PBEsol gives MnCoPd3Ni3 in No. 115 a volume of 12.5 Å³/atom. optB86b-vdW predicts that HfGe in No. 225 has a bulk modulus K of 121 GPa. MACE-MPA-0 (machine-learned potential) gives Sn3Si2Ge5 in R3m a bulk modulus K of 63 GPa. r2SCAN predicts that RuCo3Si8 in No. 166 (biaxial ε∥ = +1.2%, (0001) plane) has an average DOS within approximately ±0.4 eV of the Fermi level of 0.346 states/eV per atom, a ΔE vs. the undeformed cell of 3.871 meV/atom and a mean biaxial stress (tension positive) of 3.767 GPa. PBE gives BaMg2Bi2 in No. 164 (remark: without LO-TO splitting) an ω_max(Γ) of 220 cm^-1. PBEsol predicts that B1 magnesium telluride has a Hill shear modulus of 33.17 GPa, a modulus of elasticity (Hill average) of 81.60 GPa and an energy difference ΔE with respect to the wurtzite phase of -2.80 meV/atom. PBE gives Mo3Cr3Si2 in No. 155 an average DOS within approximately ±0.2 eV of the Fermi level of 0.639 states/eV per atom. PBEsol gives Ga2S2Te in No. 109 (biaxial ε∥ = -2.4%, (001) plane) a volume of 24.5 Å³/atom. PBEsol predicts that Ni2Cu5 in No. 12 (biaxial ε∥ = +1.2%, (001) plane) has an average DOS within approximately ±0.2 eV of the Fermi level of 0.528 states/eV per atom, a ΔE vs. the undeformed cell of 2.194 meV/atom and a mean biaxial stress (tension positive) of 2.567 GPa. PBEsol predicts that HfZrIrP in Pm has an average DOS within approximately ±0.2 eV of the Fermi level of 0.653 states/eV per atom. r2SCAN predicts that CoCuAl2 in No. 225 has a bulk modulus K of 165 GPa. PBEsol predicts that HgZnS2 in No. 156 has a bulk modulus K of 66 GPa. PBEsol predicts that Ta3PtSi4 in No. 6 (biaxial ε∥ = +2%, (001) plane) has a unit-cell parameter a of 5.139 Å, a unit-cell edge length b of 3.956 Å, a c of 6.088 Å, a ρ of 11.57 g/cc, a mean nearest-neighbour distance of 2.493 Å and a min. Pt–1NN distance of 2.409 Å. rev-vdW-DF2 gives chromium diselenide (CrSe2) in No. 227 a ρ of 5.734 g/cc, a mean nearest-neighbour distance of 2.481 Å, a unit-cell parameter a of 9.909 Å and a min. NN distance for Cr of 2.481 Å. r2SCAN predicts that PdAu2In3 in No. 160 (external pressure of 2 GPa) has an average DOS within approximately ±0.2 eV of the Fermi level of 0.373 states/eV per atom. LAK gives Li2Sn in No. 225 a volume of 24.6 Å³/atom. PBE predicts that Ti4CN3 in No. 65 (uniaxially strained by -0.8% along [001]) has a distance from carbon to the furthest atom in its first coordination sphere of 2.120 Å and an average strain perpendicular to the loading direction of 0.182 %. r2SCAN gives HfGe3 in No. 139 a volume of 18.4 Å³/atom. r2SCAN gives Ba3Ti2SnO9 in No. 65 (uniaxially strained by -1.2% along [100]) (remark: doubtful) an electron effective mass m* of 1.56 m0. PBE gives YSc2N3 in No. 12 (remark: doubtful: it includes the strain energy of another functional's geometry) a formation energy of -1.85 eV/atom. PET-OMAD-S (machine-learned potential) gives SnTiN2 in No. 166 a bulk modulus K of 162 GPa. r2SCAN gives YSc2In2N5 in No. 44 (biaxial ε∥ = -0.8%, (001) plane) a softest optical mode frequency at q = 0 (negative if unstable) of 104.9 cm^-1, an average ε∞ of 8.319 and a long-wavelength index of refraction (isotropic average) of 2.884. PET-OMat-S (machine-learned potential) gives InGaPAs in No. 6 (biaxial ε∥ = +1.5%, (100) plane) a volume of 25.6 Å³/atom. PBE+D3(BJ) predicts that MgCuO2 in No. 123 has a formation energy of -1.42 eV/atom. LDA gives anatase-type zirconium dioxide a softest optical mode frequency at q = 0 (negative if unstable) of 98.38 cm^-1. SevenNet-l3i5 (machine-learned potential) predicts that Li2NbBiO6 in R-3 has a volume of 11.7 Å³/atom. Measurements on NaCl (Fm-3m) at ambient pressure find a band gap of 9.0 eV. GW (G0W0 from PBE) gives rock-salt sodium chloride in No. 225 (external pressure of 2 GPa) a computed band-gap energy of 8.40 eV. MACE-MPA-0 (machine-learned potential) predicts that K4ZnP2 in No. 166 (+1.5% [0001]/[1-100] shear strain) has a ΔE vs. the undeformed cell of 0.132 meV/atom and a shear stress σs of 0.083 GPa. PBE+D3(BJ) gives CaHgH3F in Amm2 a formation energy of -0.69 eV/atom. Measurements on Si3N4 (γ, spinel, Fd-3m) find a band gap of 5.05 eV. r2SCAN+D3(BJ) predicts that β-Si3N4 in P63/m has a computed band-gap energy of 4.95 eV. PBE predicts that cubic perovskite PZO (starting from the Pm-3m structure) has a computed minimum direct band gap of 2.403 eV. HSE06@PBE predicts that Cd4Te3Se in No. 215 (+5.4% [001]/[110] shear strain) has a computed minimum direct band gap of 1.161 eV.